BaPbO$_{2}$S (P4/mmm, tetragonal) by MACE-MPA-0 (machine-learned potential) -> C44 16.61 GPa, Poisson's ratio (Hill) 0.264, polycrystalline longitudinal sound velocity 3.584 km/s, polycrystalline shear wave velocity 2.031 km/s, Θ$_{D}$ (elastic) 245.8 K
lead titanium iron oxide Pb$_{2}$TiFeO$_{6}$ (P4/mmm, tetragonal) by HSE06 -> total magnetic moment per atom 0.40 Bohr magnetons per atom
TiSi$_{3}$Ge$_{4}$ (P$\bar{4}$3m, cubic) by PBE -> C44 25.93 GPa, Poisson's ratio (Hill) 0.342, polycrystalline longitudinal sound velocity 5.096 km/s, polycrystalline shear wave velocity 2.495 km/s, Θ$_{D}$ (elastic) 292.4 K
Sr$_{2}$SbVO$_{6}$ (P4/mmm, tetragonal) by PBEsol -> mean density of states in a window of roughly ±0.2 eV centred on E$_{F}$ 0.248 states/eV per atom, spin polarization near E$_{F}$ 71.00 %, max. atomic spin moment m$_{s}$ 1.383 μ_B
rock-salt YTe (Fm$\bar{3}$m, cubic) by PBEsol (remark: doubtful: it includes the strain energy of another functional's geometry) -> ΔE relative to P$\bar{6}$m2 -15.59 meV atom⁻¹
B2 AlRh (Pm$\bar{3}$m, cubic) by r2SCAN -> B$_{0}$ 215 GPa
MgCuO2 (Pmn21) by HSE06 -> total magnetic moment per atom 0.25 Bohr magnetons per atom
B1 ErS by PBE (remark: not the ground state) -> ρ 7.665 g/cm3, average nearest-neighbor distance 2.785 Å, lattice constant a 5.569 Å, average of the 6 shortest interatomic distances from the Er site 2.785 Å [experiment: density = 8.38 g/cm³, a = 5.442 Å (diffraction)]